First-principles data

[HSEsol] MgZn4Te5 [I-4]: heat of formation = -0.66 eV atom⁻¹
[Boltzmann equation in r2SCAN+rVV10, with Se's mass set to 127.6] ErSeI [Pmmn], temperature: 300, mass of: Se, mass: 127.6: share of κ_lat due to interband phonon tunnelling at 300 K (r2SCAN, Boltzmann equation, mass substitution on one element) = 2.25 %, four-phonon contribution to the total scattering rate of heat-carrying phonons at 300 K with one element's mass modified (BTE, r2SCAN) = 15.1 %, phonon MFP at 50% κL accumulation at 300 K from the r2SCAN BTE with the atomic mass of one element modified = 14.5 nm, a-axis lattice thermal conductivity κ_lat at 300 K with mass substitution on one element (r2SCAN, phonon BTE) = 4.18 W/m-K, b-axis lattice thermal conductivity at 300 K (BTE, r2SCAN) with the atomic mass of one element changed = 3.52 W/m-K, κL along c at 300 K (r2SCAN BTE, mass of one atomic species changed) = 0.51 W/m-K
[HSE06 hybrid DFT] Mg(ClO4)2 [P21/c]: theoretical band-gap energy = 7.96 eV
[r2SCAN+rVV10, Reuss's bound at 300 K] K2MnSe2 [Ibam]: r2SCAN Reuss-averaged bulk modulus at 300 K = 23.9 GPa
[r2SCAN+rVV10] Sb2TeSe2 [Pnma]: crystallographic density Dx = 5.99 g/cm³, energy above the lowest-energy combination of other phases = 23 meV/atom, E_coh = 2.92 eV atom⁻¹
[r2SCAN+U, with HSE06's ε∞] Nb4VO12 [P1]: total (electronic + ionic) dielectric constant = 37.2
[r2SCAN meta-GGA] HfS2 [Pnma]: maximum directional lattice thermal conductivity at 300 K from the Boltzmann transport equation with r2SCAN = 3.09 W/m-K
[r2SCAN meta-GGA] Ba4InBi4 [P-43n]: magnetic moment per atom = 0.00 μ_B/atom
[r2SCAN meta-GGA] BaIn2As2 [P2/m], temperature: 600, carriers: electrons, doping: 19: ratio of the maximum n-type power factor along the best axis to the worst-axis power factor at the same carrier concentration (AMSET, 600 K) = 4.3, maximum figure of merit zT under electron doping at 600 K using an assumed lattice thermal conductivity = 0.27, deformation potential Ξ of the conduction band = 3.2 eV, ε_inf specified in the AMSET settings = 12.1, static dielectric constant εs (AMSET input) = 19.7
[r2SCAN meta-GGA] MnNb2O6 [Pbcn]: crystallographic density Dx = 5.32 g/cm³, energy above the lowest-energy combination of other phases = -58 meV/atom, E_coh = 6.44 eV atom⁻¹ [measured: density = 5.26 g/cm³ (columbite, pycnometry)]
[Boltzmann equation in PET-MAD, on a structure that the potential relaxed and DFT didn't, with Ga's mass set to 50.9] In3GaO6 [Ia-3], temperature: 300, mass of: Ga, mass: 50.9: MLIP-BTE ⟨κl⟩ at 300 K with one element assigned a different mass = 7.42 W/m-K, largest principal value of the MLIP-BTE lattice thermal conductivity tensor at 300 K after mass substitution on one element = 7.42 W/m-K, lowest directional κL at 300 K from the phonon Boltzmann transport equation using a machine-learning interatomic potential, with one element's mass modified = 7.42 W/m-K, MLIP-BTE phonon thermal conductivity anisotropy factor (highest/lowest direction) at 300 K with one element's atomic mass modified = 1.00, average κL at 300 K without isotope scattering (MLIP, BTE, one element's mass altered) = 7.43 W/m-K, phonon ⟨Γ/ω⟩ at 300 K (MLIP, BTE, modified mass for one element) = 2.26 %
[rev-vdW-DF2] EuGe2-type CaSi2: V/N = 21.2 Å³/atom [measured: volume = 22.25 Å³/atom (diffraction)]